1. trigonal Ag3PO4 (silver phosphate) (P-3m1, No. 164): DD-PBE0 calculated VBM–CBM gap 2.39 eV
2. rutile GeO2 (P42/mnm), -1% biaxial strain in the (110) plane: DFT-LDA average volume per atom 9.2 A^3/atom [experiment: unstrained GeO2 (P42/mnm): volume 9.22 Å³/atom (diffraction)]